Calculated properties

crystal & space group & case & theory & remark & result & measured \\
\hline
RhGe & Pnma & - & DFT-PBE & - & volume 15.5 Å³/atom & volume 15.01 Å³/atom (diffraction) \\
WMo2 & P-3m1 & (10-10) surface, 7.6 Å film & DFT (LDA) & - & work function Φ 4.47 eV & - \\
monoclinic MgPt$_2$Al & #4 & - & DFT-r2SCAN & - & lattice constant a 4.929 Å; unit-cell parameter b 4.956 Å; cell length c 4.990 Å; density 12.04 g/cm3; average nearest-neighbor distance ⟨d$_{NN}$⟩ 2.583 Å; lattice angle β of the conventional cell 92.45 deg & - \\
monoclinic Al$_3$B$_2$P$_5$ & #8 & - & DFT-PBE & - & lattice constant a 6.222 Å; unit-cell parameter b 18.47 Å; cell length c 3.578 Å & - \\
tetragonal NbNO & #109 & (110) surface, film thickness 7.0 Å & HSE06@PBE & - & calculated direct band gap 3.355 eV & NbNO (P21/c): band gap 2.1 eV (film) \\
monoclinic NaLi$_3$Al$_4$O$_8$ & #5 & - & DFT-PBE & - & directionally averaged hole effective mass (harmonic mean) 2.745 m_0; ΔH$_{mix}$ relative to LiAlO$_2$ (P41212) and NaAlO$_2$ (P41212) 21.37 meV/atom & - \\
trigonal MnCu$_2$ & #164 & - & DFT-PBE & - & N(E) within ~0.2 eV of E$_F$ 1.109 states/eV per atom; mean magnitude of the group velocity on the Fermi surface 3.214 10⁵ m/s & - \\
orthorhombic Cs$_4$Ba$_5$Na$_3$ & #38 & - & MACE-MPA-0 (machine-learned potential) & - & volume 74.7 Å³/atom & - \\
rhombohedral HfZr$_2$Se$_6$ & #148 & nanosheet, 1-layer & r²SCAN+D3(BJ) & - & calculated direct band gap 1.534 eV & - \\
tetragonal TaTiC$_2$ & #123 & (110) surface, film thickness 8.8 Å & DFT-r2SCAN & doubtful: it includes the strain energy of another functional's geometry & specific surface energy 1.65 J/m2 & - \\
FeB & - & thin (001)-oriented layer, ~8 Å thick, outermost Fe replaced by Mn & DFT-PBEsol & - & magnetization M 0.89 μB per atom & - \\
monoclinic Si$_2$GeN$_4$ & #11 & (010) surface, film thickness 7.4 Å & HSE06@PBE & - & electron affinity (EA) 4.31 eV & - \\